First-principles data

beta-GaS [P63/mmc], +3.6% shear strain between [1-100] and [0001]
functional: DSH
computed E<sub>gap</sub>: 2.90 eV
lab value: unstrained GaS (P63/mmc): band gap = 2.5 eV

Ag2O3 [Fdd2], +1.5% uniaxial strain along [001]
functional: HLE17
computed E<sub>gap</sub>: 0.73 eV

CsNaZn2P2 [P4mm]
functional: DFT (r2SCAN)
computed E<sub>gap</sub>: 0.90 eV

Mg2HgZn2Te5 [R3m], +4.5% shear strain between [0001] and [11-20]
functional: DD-r2SCANH
computed E<sub>gap</sub>: 1.73 eV

In<sub>4</sub>NPAs<sub>2</sub> [I-4]
functional: PBE0
computed E<sub>gap</sub>: 0.74 eV

chalcopyrite CuGaS<sub>2</sub>
functional: rSCAN
computed E<sub>gap</sub>: 1.18 eV
lab value: band gap = 2.43 eV (chalcopyrite)

Ti<sub>6</sub>LiZn<sub>2</sub>Sn<sub>3</sub> [C2/m]
functional: hybrid DFT (HSE06)
computed E<sub>gap</sub>: 0.00 eV

MgFeGa [I4mm]
functional: DFT (r2SCAN)
remark: not the ground state
computed E<sub>gap</sub>: 0.00 eV